{"compound": "TaPtCuAl", "space_group": "F-43m", "method": "DFT (r2SCAN)", "incompressibility [GPa]": 204}
{"compound": "Hf2CrMn2Fe", "space_group": "C2/m", "method": "DFT (PBEsol)", "volume per atom [Å³/atom]": 13.8}
{"compound": "Mg2CdZnO4", "space_group": "P-4m2", "system": "+3% biaxial strain in (001), no Poisson relaxation", "method": "SCAN", "elastic strain energy [meV atom⁻¹]": 18.33, "avg. in-plane stress (+ = tension) [GPa]": 7.317}
{"compound": "BeAlSiPN2", "space_group": "Cc", "method": "r2SCAN+D3(BJ)", "average high-frequency dielectric constant": 6.393, "long-wavelength index of refraction (isotropic average)": 2.528}
{"compound": "Ag2CuPS4", "space_group": "I-4", "method": "SCAN+rVV10", "calculated minimum direct energy gap [eV]": 1.670}
{"compound": "NaAlH2", "space_group": "Cmcm", "method": "DFT (r2SCAN)", "calculated band gap [eV]": 0.88}
{"compound": "Pd2CuAl4", "space_group": "P4/mmm", "method": "HSE12", "calculated band gap [eV]": 0.00}
{"compound": "NbS2", "space_group": "R-3m", "system": "under 1.5 GPa", "method": "GFN1-xTB (tight binding)", "remark": "without LO-TO splitting", "highest optical phonon frequency at Γ [1/cm]": 365, "experiment": "NbS2 (3-layer polytype, R3m) at ambient pressure: highest zone-centre phonon 450 cm⁻¹ (Raman spectroscopy)"}